| formula | space group | method | cell volume per atom [A^3/atom] | measured |
|---|---|---|---|---|
| Ta<sub>2</sub>RhCo | Pmmm | DFT-r2SCAN | 15 | - |
| ordered Mg<sub>0.75</sub>Zn<sub>0.25</sub>O | Cmmm | DFT-PBEsol | 9 | - |
| ordered ZrI<sub>2</sub>Br<sub>0.25</sub>Cl<sub>0.75</sub> | Cm | HSE06+D3 | 38 | - |
| Pt<sub>8</sub>PdCu<sub>2</sub> | C2/m | DFT-PBEsol | 14 | - |
| Ga4PBi2Sb | P-42m | PET-OMat-S (machine-learned potential) | 29 | - |
| U<sub>2</sub>PN<sub>2</sub> | I4/mmm | SevenNet-l3i5 (machine-learned potential) | 16 | - |
| InAsS | P2<sub>1</sub>/m | DFT-r2SCAN | 22 | - |
| double perovskite Cs<sub>2</sub>AgAuCl<sub>6</sub> | I4/mmm | DFT-PBEsol | 28 | volume = 29.98 Å³/atom (diffraction) |
| Sc<sub>6</sub>ZnAl<sub>5</sub> | Cmmm | MACE-MPA-0 (machine-learned potential) | 19 | - |
| ordered CsMg<sub>0.5</sub>Cd<sub>0.5</sub>Sb<sub>0.5</sub>As<sub>0.5</sub> | I2<sub>1</sub>2<sub>1</sub>2<sub>1</sub> | TPSS | 35 | - |
| Zn<sub>3</sub>TeSe<sub>2</sub> | I2<sub>1</sub>2<sub>1</sub>2<sub>1</sub> | Stillinger-Weber (force field) | 23 | - |
| Ti<sub>3</sub>VMn<sub>4</sub> | P4/mmm | DFT-r2SCAN | 13 | - |